Computed values

| Formula | Space group | lab value | Method | Cell volume per atom [Å³/atom] |
|---|---|---|---|---|
| Y2Sc3Ir2 intermetallic | C2/m | - | r2SCAN | 23.0 |
| MgCd3Te4 | P-43m | - | r2SCAN+rVV10 | 34.3 |
| NbPd4Ge | C2/c | - | r2SCAN | 15.2 |
| SrMnAl4 intermetallic | Pmma | - | r2SCAN | 19.8 |
| Sc8AlC4 | I4/m | - | r2SCAN | 17.2 |
| MgZn(SO4)2 | P21/c | - | r2SCAN | 11.4 |
| lanthanum copper sulfide (La2CuS4) | P21/m | La2CuS4 (P21/c): volume = 21.90 Å³/atom (diffraction) | r2SCAN | 22.0 |
| EuGa2(SeO3)4 | P2/m | - | r2SCAN | 13.9 |
| titanium ruthenium silicide (TiRu4Si3) | Pmmm | - | r2SCAN | 12.8 |
| Cs3ZrOF5 | I4mm | - | r2SCAN | 23.2 |
| yttrium rhodium boride (Y2RhB10) | Pbam | - | r2SCAN | 10.2 |
| TlHgIF2 | P21/m | - | r2SCAN+rVV10 | 24.4 |
| manganese hafnium fluoride (MnHfF6) | C2/m | - | r2SCAN+U+rVV10 | 13.7 |
| yttrium titanium platinum silicide (Y2TiPt4Si3) | P-4m2 | - | r2SCAN | 17.6 |
| Y4Mg3Co2 intermetallic | P2/m | - | r2SCAN | 24.3 |
| scandium platinum gallium germanide (ScPtGaGe) | Cmc21 | - | r2SCAN | 16.9 |
| CaCo3Ge2 | P6/mmm | - | r2SCAN | 14.8 |
| Y4Fe3Al16 | P4/mmm | - | r2SCAN | 17.8 |
| SrYCuTe2S | Cmcm | - | r2SCAN+rVV10 | 26.1 |
| CuPd2O4 | Fd-3m | - | r2SCAN | 11.4 |
| UNi2 intermetallic | P63/mmc | volume = 14.69 Å³/atom (diffraction) | r2SCAN | 14.3 |
| Au2Se | Pn-3m | - | r2SCAN+rVV10 | 27.8 |
| nickel sulfide (Ni3S4) | C2/m | Ni3S4 (Fd-3m): volume = 15.10 Å³/atom (diffraction) | r2SCAN | 14.7 |
| cesium thallium niobium sulfide (CsTl2NbS4) | I-42m | - | r2SCAN+rVV10 | 30.5 |
| thorium magnesium germanide (ThMgGe2) | I4/mmm | - | r2SCAN | 22.8 |
| Ca2AgAu4Ga3 intermetallic | P-4m2 | - | r2SCAN | 20.7 |
| sodium silver aluminum sulfide (NaAgAl2S4) | I-42m | - | r2SCAN | 21.9 |
| La6Ge2PSe3 | C2/m | - | r2SCAN+rVV10 | 29.1 |
| C28H26Cu2N6S4 | P-1 | - | r2SCAN+rVV10 | 10.4 |
| Li2SbBr6 | Pnnm | - | r2SCAN+rVV10 | 27.0 |
| AgPtH2Cl8 | C2/m | - | r2SCAN+rVV10 | 21.9 |
| C24H34N4O6 | P-1 | - | r2SCAN+rVV10 | 8.2 |